formula, space group, system, theory, cell volume per atom [Å^3/atom], measured
PtAs₂ (platinum diarsenide), C2/c, -, PBEsol, 20, PtAs2 (Pa-3): volume = 17.70 Å³/atom (diffraction)
CsI₆K₂Tl₃, Cm, -, MACE-MPA-0 (machine-learned potential), 49, -
As₄BaCa₃P₄, Cm, -, MACE-MPA-0 (machine-learned potential), 24, -
NS₃Y₄, Cmmm, -, HISS, 19, -
As₂In₅N₂P, Cm, -, LDA, 21, -
hcp elemental cadmium, -, -, LDA, 20, volume = 21.59 Å³/atom (diffraction)
Ni3Ga2Al, P4/mmm, -, SCAN, 12, -
AgW₅, Cmmm, (001)-plane biaxial strain: -2%, EAM (force field), 16, -
Cu₂S₂SiTe₂Zn, C2, (001)-plane biaxial strain: -0.75%, PET-MAD-S 1.6 (machine-learned potential), 22, -
Fe₂GaPt₂, C2/m, -, PBEsol, 13, -
MoNbTiZn, P4mm, -, HSE06, 16, -
Al₃AsPSb, Cm, -, r2SCAN, 24, -
Mo₅Nb₂Ta, I4/mmm, (001)-plane biaxial strain: -1.5%, PET-OMat-S (machine-learned potential), 16, -
AsMg₂PSe₆, R3, -, r²SCAN+D3(BJ), 24, -
BiIZn, Cmcm, +0.8% strain applied along the [001] axis, r²SCAN+D3(BJ), 36, -
Cu₁₀InSn, C2/m, (010)-plane biaxial strain: -1.6%, PBEsol, 13, -
Ta2NbWRu2, Cmmm, -1.5% uniaxial strain along [001], r2SCAN, 16, -
MoB, I41/amd, +0.8% biaxial strain in the (100) plane, MACE-MPA-0 (machine-learned potential), 10, unstrained MoB (I41/amd): volume = 10.23 Å³/atom (diffraction)
BaPbSSe, R3m, -, PBEsol, 30, -
Nb5Ni, Cmmm, +1% biaxial strain in the (001) plane, r2SCAN, 17, unstrained Nb5Ni (Fd-3m): volume = 16.44 Å³/atom (diffraction)
F₆Li₂Te, P3̄1m, -, r2SCAN, 11, -
CoTi₃, P6₃/mmc, -, HSE06, 15, -
HfNa₂O₆W, R3̄, -, MS1, 12, -
Mg3BN3, P63/mmc, -1.5% uniaxial strain along [1-100], mBEEF, 12, unstrained Mg3BN3 (P63/mmc): volume = 12.46 Å³/atom (diffraction)